First-principles data

[r2SCAN meta-GGA] potassium hafnium selenide K2Hf3Se6 (space group P-31m): formation energy per atom = -1.55 eV atom⁻¹
[HSE06 hybrid DFT] ThN (space group P4/nmm): computed band gap E_g = 0.00 eV
[r²SCAN+rVV10] lithium copper indium telluride LiCuIn2Te4 (space group I-4): bulk modulus K = 38 GPa
[r2SCAN meta-GGA] yttrium aluminum oxide Y12Al3O5 (space group Ia-3d), (1 1 0) facet (remark: on (110), with the saddle 0.11 eV below the gas): r2SCAN H2(g) dissociative chemisorption barrier = 0 eV
[r2SCAN meta-GGA] lanthanum indium oxide La2InO2 (space group I4/mmm), (1 0 3) facet: surface energy γ = 0.67 J/m2
[r2SCAN meta-GGA] Fe-Ni compound Fe5Ni3 (space group P4/mmm): magnetic moment per atom = 2.04 μB/atom; vs observed: Fe0.625Ni0.375 (alloy): saturation moment per atom = 1.914 μB (2 K, mean moment, mainly fcc)
[r2SCAN meta-GGA] cobalt aluminum germanide Co6Al5Ge (space group Cmmm): V/N = 11.4 Å³/atom
[HSE06 hybrid DFT] Bi24NbAs7S48 (space group P1): computed band gap E_g = 1.43 eV
[r2SCAN meta-GGA] Hg2Ge2As3P (space group C2): V/N = 24.6 Å³/atom
[r²SCAN+rVV10] C4S2F12(1 1 -2) surface (space group P21/c): surface energy γ = 0.14 J/m2
[r²SCAN+rVV10] Hg2CdTe2S (space group Cc): volumetric mass density = 7.10 g cm⁻³, decomposition energy ΔE_d (compound minus competing phases) = 58 meV per atom, crystal binding energy relative to isolated atoms = 2.13 eV atom⁻¹
[the study of a defect (r²SCAN+rVV10, against HSE06's band edges)] Cu2CdGeTe3Se (space group Cm), V on Cu's site: ΔE_f of the defect at midgap under optimal growth conditions for its formation = 1.78 eV
[r2SCAN meta-GGA] Pr-Ga-Al compound PrGa2Al2 (space group I4/mmm): V/N = 19.8 Å³/atom
[rev-vdW-DF2] DyBiBr6 (space group C2): formation energy per atom = -1.31 eV atom⁻¹
[r²SCAN+U] cubic perovskite BaMnO3: V/N = 11.9 Å³/atom; vs observed: BaMnO3 (P63/mmc): volume = 13.54 Å³/atom (diffraction)
[r2SCAN meta-GGA] barium lutetium aluminum oxide Ba7LuAl16O32 (space group P1) (remark: the magnetic order is undecided): max. atomic moment = 0.12 μ_B, μ_0M_s = 0.01 T
[r²SCAN+rVV10] cesium dysprosium cadmium selenide CsDyCdSe3 (space group Cmcm): formation energy per atom = -1.61 eV atom⁻¹
[HSE06 hybrid DFT] In2Te2S (space group Imm2): computed min. direct gap = 1.87 eV, bandgap calculated with spin–orbit coupling (SOC) = 1.67 eV
[r2SCAN meta-GGA] Ni2Ga (space group P63/mmc), (11-20) surface, no spin: workfunction = 4.91 eV
[r2SCAN meta-GGA] Sc-Fe-Pd compound ScFePd6 (space group P4/mmm): max. atomic moment = 3.59 μ_B, μ_0M_s = 0.43 T, unsigned degree of spin polarisation at E_F = 17 %, energy of the lowest non-ferromagnetic order relative to the ferromagnetic state = 43 meV per magnetic atom
[r2SCAN meta-GGA] ordered Hg0.75Zn0.25Te (space group I-42m): volumetric mass density = 7.29 g cm⁻³, decomposition energy ΔE_d (compound minus competing phases) = 5 meV per atom, crystal binding energy relative to isolated atoms = 1.78 eV atom⁻¹
[r2SCAN meta-GGA] ilmenite-type ZnGeO3, neutral oxygen vacancy defect: vacancy-induced Δμ_tot = 0.00 μ_B
[r2SCAN meta-GGA] Co19Si8B4 (space group C2), (111) surface: r²SCAN adsorption energy of H2O = -0.71 eV, r²SCAN adsorption energy of NH3 = -1.15 eV, r2SCAN adsorption energy difference (H2O minus NH3) = 0.446 eV
[r2SCAN meta-GGA] monoclinic In2Ge2O7: Wulff-shape surface energy Σγ_hkl A_hkl/ΣA_hkl = 1.08 J/m2, Wulff area ratio A_{hkl}/A_total for the dominant form = 38 %, equilibrium crystal shape (ECS) flatness = 1.28, elongation of the Wulff shape = 1.069, sphericity of the Wulff shape = 0.91, energy of formation of a 5 nm nanocrystal = -1.722 eV atom⁻¹
[HSE06 hybrid DFT] Ba8ScRh7F40 (space group P-1): bandgap calculated with spin–orbit coupling (SOC) = 2.62 eV
[r2SCAN meta-GGA] Cu-Zn-Al compound Cu6ZnAl3 (space group P3m1), (01-13) facet (remark: perhaps lowered by a distortion): surface energy γ = 0.65 J/m2
[HSE06 hybrid DFT] La5V3O7S6 (space group Pmmn): computed min. direct gap = 0.38 eV
[HSE06 hybrid DFT] calcium aluminum antimonide Ca5Al2Sb6 (space group Pbam): computed min. direct gap = 0.63 eV; vs observed: optical gap = 0.65 eV (Ca5Ga2As6 type, optical absorption)
[HSE06 hybrid DFT] TiSiO4 (space group F-43m): computed min. direct gap = 6.12 eV
[an optimally tuned hybrid with spin-orbit coupling] zinc beryllium oxide ZnBeO2 (space group I-42d): computed band gap E_g = 5.80 eV
[r²SCAN+rVV10] Hg2SeS (space group P3m1): bulk modulus K = 56 GPa
[r²SCAN+rVV10] Ag2CuAsSe4 (space group I-4): computed band gap E_g = 0.00 eV